DFT results

1. GeNi2Pb (Pbcm): r2SCAN meta-GGA net magnetization 0.00 μ_B/atom
2. Cu3SiO4 (P4/n): r2SCAN+U+rVV10 shear modulus of elasticity 39 GPa, Young's modulus 107 GPa
3. IrO4Sc (P2/c), (1 0 0) surface plane: r2SCAN meta-GGA WF 6.55 eV
4. OTi6 (P-31c): r2SCAN meta-GGA cell volume per atom 15.2 Å^3/atom; vs experiment: volume = 15.49 Å³/atom (diffraction)
5. Ni3Sn-type InTi3: the RPA on formation and cohesion (on r2SCAN's orbitals) (remark: from hcp Ti and fcc In) formation energy in the random phase approximation -0.17 eV per atom
6. O'3-sodium nickel dioxide (C2/m): r2SCAN meta-GGA calculated V(dE_g/dV) 1.33 eV, band gap pressure coefficient -10.5 meV per GPa, calculated dE_g^dir/d ln V 1.29 eV, magnetic moment enhancement for a volume increase of 1% 0.23 %
7. AlLu3O6 (R-3): r2SCAN meta-GGA net magnetization 0.00 μ_B/atom
8. AgBa2O4Sc (P4/mmm): r2SCAN meta-GGA shear modulus of elasticity 36 GPa, Young's modulus 95 GPa
9. C6NbZr5 (C2/m): r2SCAN meta-GGA formation energy per atom -0.96 eV per atom
10. Cu2OTi3 (P4132): r2SCAN meta-GGA formation energy per atom -1.03 eV per atom
11. Cs3H2Sb (Pnma): r2SCAN meta-GGA cell volume per atom 37.8 Å^3/atom
12. CoSeO4·5H2O (P-1): r2SCAN+U theoretical density 2.56 g cm⁻³, energy relative to competing phases 1 meV per atom; vs experiment: density = 2.512 g/cm³ (triclinic)